DFT results

compound & symmetry & method & V/N [Å^3/atom] & measured \\
\hline
Cs$_2$Pt(CN)$_6$ & Fm$\bar{3}$m, #225 & r2SCAN+rVV10 & 21.8 & - \\
Zr$_2$PTe$_2$ & R$\bar{3}$m, #166 & r2SCAN+rVV10 & 25.2 & - \\
K$_2$PdBr$_4$ & P4/mmm, #123 & r²SCAN & 34.1 & volume 33.79 Å³/atom (diffraction) \\
BaAg$_2$TiSe$_4$ & P2, #3 & r²SCAN & 30.0 & - \\
La$_3$HfBi$_5$ & P6$_3$/mcm, #193 & r²SCAN & 30.7 & volume 29.77 Å³/atom (293 K, diffraction) \\
SrMg$_2$P$_2$ & P$\bar{3}$m1, #164 & r2SCANh & 23.1 & - \\
Sc2NiH9 & Immm & r²SCAN & 6.4 & - \\
CaTaF$_7$ & Imma, #74 & r²SCAN & 19.1 & - \\
NaTl$_2$FeF$_6$ & Fm$\bar{3}$m, #225 & r2SCAN+U & 15.1 & - \\
GdIr$_6$B$_3$ & Pm, #6 & r²SCAN & 13.5 & - \\
Ba5Mo2Tc2O15 & P-3m1 & r2SCAN+U & 13.7 & - \\
KSnCl3 & Pnma & r2SCAN+rVV10 & 29.7 & - \\
CrCoRu$_2$P$_2$ & Pmn2$_1$, #31 & DFT-LDA & 11.4 & - \\
AgRuF$_8$ & Fd$\bar{3}$m, #227 & GGA-PBE & 14.4 & - \\
PbTa2S3 & P-3m1 & r2SCAN+rVV10 & 19.5 & - \\
Be2ReO3(CN)3 & R3 & r²SCAN & 11.1 & - \\
RbMnF$_4$ & C2/m, #12 & r2SCAN+U & 15.8 & RbMnF4 (P21/c): volume 15.33 Å³/atom (293 K, diffraction) \\
CeCo4B4 & P42/nmc & GGA-PBE & 9.9 & volume 10.04 Å³/atom (diffraction) \\
Y$_3$N$_2$Br$_3$ & C2/m, #12 & HSE & 24.2 & - \\
Na$_2$TeBr$_6$ & P$\bar{3}$1m, #162 & HSEsol & 30.7 & - \\
CsLuS$_2$ & R$\bar{3}$m, #166 & r2SCAN+rVV10 & 27.3 & - \\
IBr & Cmcm, #63 & r2SCAN+rVV10 & 36.5 & - \\
TiNi$_2$ZnSb$_2$ & I$\bar{4}$2d, #122 & GGA-PBE & 17.6 & - \\
Cs$_5$AuSn$_4$ & P2$_1$, #4 & r²SCAN & 47.2 & - \\